Calculated properties

Na4Zn4AsP3 (No. 215)
functional: GGA-PBE
lowest optical phonon at the zone centre (negative if imaginary): 42.29 cm⁻¹

α-tin
functional: SCAN
density of states within about 0.2 eV of the Fermi level: 0.071 states/eV per atom

PbSi2N4 (No. 11)
functional: GGA-PBEsol
shear modulus (Hill average): 47.49 GPa
Young's modulus (Hill average): 130.3 GPa
Poisson's ratio (Hill average): 0.372
longitudinal speed of sound in a polycrystal: 6.313 km/s
transverse speed of sound in a polycrystal: 2.850 km/s

zinc sulfide (ZnS) (No. 194)
functional: PET-MAD-S 1.6 (machine-learned potential)
energy relative to the P63mc (form 1) structure: 327.4 meV/atom

TiMoN2 (No. 166)
functional: r2SCAN+rVV10
calculated band gap: 0.00 eV

TaReSe3Te (No. 156), at a pressure of 6 GPa
functional: LDA
remark: doubtful
largest spin moment on one atom: 0.000 μB

1T-niobium diselenide
functional: optB88-vdW
density of states within about 0.2 eV of the Fermi level: 0.638 states/eV per atom
mean Fermi velocity: 4.307 10⁵ m/s

phenacite-type germanium nitride, +1% [0001] uniaxial strain
functional: GGA-PBE
energy relative to the unstrained cell: 1.324 meV/atom
uniaxial stress, positive in tension: 3.454 GPa

ferroelectric LiTaO3 (R3c), +2.4% biaxial strain in the (11-20) plane
functional: GGA-PBEsol
volume: 10.9 Å³ per atom
observed: unstrained LiTaO3 (R3c): volume 10.56 Å³/atom (diffraction)

In4GaBN6 (No. 8)
functional: mBJ+SOC
calculated smallest direct gap: 1.564 eV

indium sulfide (In2S3) (No. 166), +1.5% isotropic strain within the (0001) plane
functional: r2SCAN+rVV10
remark: without LO-TO splitting
highest zone-center phonon: 287 cm⁻¹
observed: unstrained In2S3 (beta, I41/amd): highest zone-centre phonon 368 cm⁻¹ (300 K, Raman)

zirconium disulfide (ZrS2) (No. 164)
functional: PBE+D3(BJ)
elastic constant C33: 45.67 GPa
elastic constant C44: 12.48 GPa
Poisson's ratio (Hill average): 0.214

GeBiSb3Te7 (No. 156)
functional: LDA
remark: doubtful: the gap is so narrow that the bands may be inverted
hole mass (harmonic mean over directions): 0.099 m_e

ordered Hf0.75Ti0.25O2 (No. 38), in the Hf3ZrO8 lattice
functional: GGA-PBEsol
remark: doubtful
hole mass (harmonic mean over directions): 1.533 m_e

Sb2Se2Te, sheet, biaxial strain ε∥ = +1.5%
functional: LDA
energy relative to the unstrained cell: 3.766 meV/atom
mean in-plane stress, positive in tension: 1.367 N/m

Ag2GaAlS4 (No. 82), +1.6% isotropic strain within the (001) plane
functional: GGA-PBEsol
lattice constant a: 5.731 Å
lattice constant c: 10.22 Å
density: 4.361 g/cm³
mean distance to the nearest neighbour: 2.335 Å
shortest distance from Ag to its first shell of neighbours: 2.520 Å
longest distance from Ag to its first shell of neighbours: 2.523 Å

zinc blende Sn0.5Ge0.5
functional: MACE-MPA-0 (machine-learned potential)
bulk modulus: 52 GPa

Sr2TiN2I2 (No. 139), at a pressure of 10 GPa
functional: LDA (VWN)
remark: doubtful: the gap is so narrow that the bands may be inverted
electron effective mass: 0.52 electron masses

AuAg (No. 74)
functional: GGA-PBE
volume: 17.8 Å³ per atom

Ta3AlC2 (No. 194), -0.75% [0001] uniaxial strain
functional: SevenNet-l3i5 (machine-learned potential)
volume: 13.4 Å³ per atom
observed: unstrained Ta3AlC2 (P63/mmc): volume 13.32 Å³/atom (293 K, diffraction)

Ge2As2STe4 (Cm)
functional: SCAN
remark: doubtful: it includes the strain energy of another functional's geometry
formation energy: 0.00 eV per atom

SrTl (No. 221)
functional: PW91
remark: without LO-TO splitting
highest zone-center phonon: 86 cm⁻¹

Pb3HfNb2O9 (No. 65)
functional: GGA-PBE
density of states within about 0.4 eV of the Fermi level: 0.301 states/eV per atom

BaMg2Bi2 (No. 164), +1.5% isotropic strain within the (0001) plane
functional: r2SCAN+rVV10
energy relative to the unstrained cell: 3.567 meV/atom
mean in-plane stress, positive in tension: 1.101 GPa

WHfO4 (No. 30)
functional: HSE
calculated band gap: 0.00 eV

CuF2 (P42/mnm), +2.4% biaxial strain in the (001) plane
functional: MACE-MPA-0 (machine-learned potential)
energy relative to the unstrained cell: 0.878 meV/atom
mean in-plane stress, positive in tension: 0.251 GPa

LaY (No. 194), at a pressure of 4 GPa
functional: GGA-PBEsol
density of states within about 0.2 eV of the Fermi level: 1.226 states/eV per atom
enthalpy relative to the P-6m2 structure: -5.13 meV/atom

Pb2SiGeO8 (No. 6)
functional: r²SCAN
remark: doubtful: the gap is so narrow that the bands may be inverted
electron effective mass: 0.34 electron masses

cadmium ferrite (CdFe2O4) (No. 141), +2% isotropic strain within the (001) plane
functional: r²SCAN
largest spin moment on one atom: 4.075 μB

ScGaAl2O6 (No. 146), ordered R3 structure with 50% unlike-atom pairs
functional: GGA-PBEsol
electron effective mass: 0.45 electron masses

Ta3V3GaGe (No. 146), +1.5% biaxial strain parallel to (10-10), zero out-of-plane strain
functional: GGA-PBEsol
mean distance to the nearest neighbour: 2.551 Å
shortest distance from V to its first shell of neighbours: 2.471 Å
longest distance from V to its first shell of neighbours: 3.197 Å

PtS2 (P-3m1)
functional: LDA
volume: 16.6 Å³ per atom
observed: volume 18.26 Å³/atom (diffraction)